Computed values

AgCu2F8Ge in P-1, triclinic by r²SCAN (remark: may be too low, without LO-TO splitting) → highest phonon frequency 620 cm-1
Ba4SeS3 in Cmmm by r2SCAN+rVV10 → highest phonon frequency 246 cm-1, highest longitudinal phonon frequency at gamma 246 cm-1, mean phonon frequency 124 cm-1, Debye temperature of the mean phonon frequency 237 K, widest phonon gap 8 cm-1, zero point energy 23.0 meV/atom
AuO3Se in P-1, triclinic by r2SCAN+rVV10 → highest phonon frequency 836 cm-1, highest longitudinal phonon frequency at gamma 836 cm-1, mean phonon frequency 350 cm-1, Debye temperature of the mean phonon frequency 671 K, widest phonon gap 95 cm-1, zero point energy 65.0 meV/atom
Sn4S5 in I4/m by r2SCAN+rVV10 → highest phonon frequency 226 cm-1, mean phonon frequency 129 cm-1, Debye temperature of the mean phonon frequency 248 K, widest phonon gap 0 cm-1, zero point energy 24.0 meV/atom, isochoric specific heat at 298 K 0.340 J/(g K)
sodium disilicate in Pbcn, orthorhombic by r²SCAN → highest phonon frequency 1245 cm-1, mean phonon frequency 458 cm-1, Debye temperature of the mean phonon frequency 878 K, widest phonon gap 177 cm-1, zero point energy 85.2 meV/atom, isochoric specific heat at 298 K 0.841 J/(g K)
zinc sulfide in P3m1, trigonal by r²SCAN → highest phonon frequency 343 cm-1, highest longitudinal phonon frequency at gamma 343 cm-1, mean phonon frequency 213 cm-1, Debye temperature of the mean phonon frequency 409 K, widest phonon gap 63 cm-1, zero point energy 39.6 meV/atom; vs lab value: ZnS (phase not stated): zone-centre LO phonon 44 meV, Debye temperature 336 K (from elastic constants extrapolated to 0 K)
Ca2RhSbO6 in P21/c by r²SCAN → highest phonon frequency 708 cm-1, highest longitudinal phonon frequency at gamma 701 cm-1, mean phonon frequency 352 cm-1, Debye temperature of the mean phonon frequency 676 K, widest phonon gap 25 cm-1, zero point energy 65.5 meV/atom
BaNiO3-type barium titanium sulfide by r²SCAN (remark: has imaginary modes; may be too low, without LO-TO splitting) → highest phonon frequency 424 cm-1
BO4ScSr in Pnma, orthorhombic by r²SCAN → highest phonon frequency 1376 cm-1, mean phonon frequency 450 cm-1, Debye temperature of the mean phonon frequency 863 K, widest phonon gap 239 cm-1, zero point energy 83.7 meV/atom, isochoric specific heat at 298 K 0.587 J/(g K)
Be2MgN2 in P-3m1, trigonal by r²SCAN → highest phonon frequency 981 cm-1, highest longitudinal phonon frequency at gamma 981 cm-1, mean phonon frequency 562 cm-1, Debye temperature of the mean phonon frequency 1079 K, widest phonon gap 0 cm-1, zero point energy 104.6 meV/atom
Dy2S4Sr in Pnma, orthorhombic by r²SCAN → highest phonon frequency 352 cm-1, highest longitudinal phonon frequency at gamma 352 cm-1, mean phonon frequency 175 cm-1, Debye temperature of the mean phonon frequency 336 K, widest phonon gap 20 cm-1, zero point energy 32.5 meV/atom
Ca2MgSb2 in Cmc21 by r2SCAN+rVV10 → highest phonon frequency 298 cm-1, highest longitudinal phonon frequency at gamma 290 cm-1, mean phonon frequency 147 cm-1, Debye temperature of the mean phonon frequency 281 K, widest phonon gap 14 cm-1, zero point energy 27.3 meV/atom
CuF6Sr2 in Cmce, orthorhombic by r²SCAN → highest phonon frequency 555 cm-1, highest longitudinal phonon frequency at gamma 554 cm-1, mean phonon frequency 236 cm-1, Debye temperature of the mean phonon frequency 452 K, widest phonon gap 91 cm-1, zero point energy 43.8 meV/atom
rutile manganese(II) fluoride by r2SCAN+U → highest phonon frequency 488 cm-1, highest longitudinal phonon frequency at gamma 487 cm-1, mean phonon frequency 240 cm-1, Debye temperature of the mean phonon frequency 460 K, widest phonon gap 0 cm-1, zero point energy 44.6 meV/atom; vs lab value: Debye temperature 393 K (from elastic constants)
CoNiSi in Pnma, orthorhombic by r²SCAN → highest phonon frequency 413 cm-1, mean phonon frequency 249 cm-1, Debye temperature of the mean phonon frequency 478 K, widest phonon gap 55 cm-1, zero point energy 46.4 meV/atom, isochoric specific heat at 298 K 0.450 J/(g K)
CaO6TeTi in P312, trigonal by r²SCAN → highest phonon frequency 747 cm-1, highest longitudinal phonon frequency at gamma 747 cm-1, mean phonon frequency 391 cm-1, Debye temperature of the mean phonon frequency 751 K, widest phonon gap 34 cm-1, zero point energy 72.8 meV/atom